Computed values

Co2AgCu [R3m] / EAM (force field) / cell volume per atom 13 Å³/atom
Ti3Mo2Rh [P4/mmm] / r2SCAN / cell volume per atom 15 Å³/atom
InSnSe3 [P-1] / PBEsol / cell volume per atom 27 Å³/atom
Nb3Mo3Si2 [R32] / PET-MAD-S 1.6 (machine-learned potential) / cell volume per atom 16 Å³/atom
Ta2V4FeIr [Pm] / r2SCAN / cell volume per atom 14 Å³/atom
Ru4Pd4SbAs3 [P-43m] / MS-B86bl / cell volume per atom 16 Å³/atom
Y5Ag [P4/mmm] / PET-MAD-S 1.6 (machine-learned potential) / cell volume per atom 30 Å³/atom
Au5SnAs2 [Immm] / r2SCAN / cell volume per atom 20 Å³/atom
Sn2GeSiO8 [C2] / MACE-MPA-0 (machine-learned potential) / cell volume per atom 18 Å³/atom
HfTeSe4 [P2/m] / rVV10 / cell volume per atom 27 Å³/atom
SrNiCu2Ga4 [R-3m] / r2SCAN / cell volume per atom 17 Å³/atom
Pd8AuIn2 [C2/m] / r2SCAN / cell volume per atom 16 Å³/atom
TaOBr2I [C2/m] / rev-vdW-DF2 / cell volume per atom 28 Å³/atom
FeCo4PtNi6 [Immm] / PET-OMat-S (machine-learned potential) / cell volume per atom 11 Å³/atom
Ti4Ni7AgAl4 [P-43m] / vdW-DF2 / cell volume per atom 14 Å³/atom
Ta5Ni [Cmmm] / r2SCAN / cell volume per atom 17 Å³/atom
Hf3ZrN [Pm-3m] / PBEsol / cell volume per atom 18 Å³/atom
VS2N3Cl2 [P-1] / r2SCAN+D3(BJ) / cell volume per atom 18 Å³/atom
SnZnHg2S4 [P-42m] / PET-OMat-S (machine-learned potential) / cell volume per atom 27 Å³/atom
Ba2CaReO6 [I4/m] / r2SCAN / cell volume per atom 15 Å³/atom [observed: volume = 14.56 Å³/atom (diffraction)]
TaMo2C [P63/mmc] / r2SCAN / cell volume per atom 14 Å³/atom
SrCaMgPBi [Cmc21] / HSE06 / cell volume per atom 29 Å³/atom
HfNi6Ge6 [P6/mmm] / r2SCAN / cell volume per atom 13 Å³/atom
Sc4C2SSe [P-6m2] / PBEsol / cell volume per atom 15 Å³/atom
Cs2NbSeCl5 [I4mm] / r2SCAN / cell volume per atom 32 Å³/atom
MgCu2SnSe4 [Pmn21] / r2SCAN+rVV10 / cell volume per atom 24 Å³/atom
VCo5 [C2/m] / SevenNet-0 (machine-learned potential) / cell volume per atom 11 Å³/atom
CaSb2O4 [C2/m] / rVV10 / cell volume per atom 17 Å³/atom
Mo2WAl [P4/mmm] / MACE-MPA-0 (machine-learned potential) / cell volume per atom 15 Å³/atom
Y3AgZn2 [P4/mmm] / PET-OMAD-S (machine-learned potential) / cell volume per atom 22 Å³/atom
Sc2CF2 MXene [P-3m1] / HSE06 / cell volume per atom 13 Å³/atom
Ru2In3Pb [Fmmm] / HSE06 / cell volume per atom 21 Å³/atom